1. KCuH2 in #12, +3% uniaxial strain along [001], other dimensions held: HSE06 calculated smallest direct gap 2.551 eV
2. CsSrF3 in #161, on the lattice of CsBaF3: HSE06 calculated smallest direct gap 7.688 eV
3. In3AlS6 in #8, on the lattice of In3AlSe6: r2SCAN+D3(BJ) calculated smallest direct gap 1.476 eV
4. Al4InP3Se3 in #25, on the lattice of Al4GaP3Se3: RS-DDH calculated smallest direct gap 2.161 eV
5. Ca2Mg2AsSe2Cl in #44: HSE06 calculated smallest direct gap 2.531 eV
6. Y2In2Se5S in Cm, -4.5% uniaxial strain along [001], other dimensions held: vdW-DF-cx calculated smallest direct gap 0.415 eV
7. LiCa2AgBr6 in #146, +4.5% uniaxial strain along [1-100], other dimensions held: sX-LDA calculated smallest direct gap 4.280 eV
8. Ta2O5 in #65, started as Cmmm: r2SCAN0 calculated smallest direct gap 5.304 eV [experiment: Ta2O5 (Amm2): band gap = 4.0 eV (powder, diffuse reflectance)]
9. CsLaSe2 in P-3m1, on the lattice of CsYSe2: WC calculated smallest direct gap 2.124 eV
10. Sr2PbO4-type Cd2SnO4, +2.4% biaxial strain in the (100) plane: r2SCAN calculated smallest direct gap 1.054 eV
11. SnSi5 in #36: r2SCAN calculated smallest direct gap 0.545 eV
12. LaYCu2S4 in #164, -0.75% biaxial strain in the (11-20) plane: HSE06 calculated smallest direct gap 3.427 eV
13. MgCN2 in #166: HLE16 calculated smallest direct gap 5.479 eV
14. PbPtO4 in #10, on the lattice of SnPtO4: AM05 calculated smallest direct gap 0.416 eV
15. chalcopyrite AgGaS2 in #122, -1.2% uniaxial strain along [110]: DD-r2SCANH calculated smallest direct gap 2.604 eV [experiment: unstrained AgGaS2 (I-42d): band gap = 2.64 eV (300 K, direct, absorption)]
16. Cs4ZnSb2 in #166: PBEsol calculated smallest direct gap 1.156 eV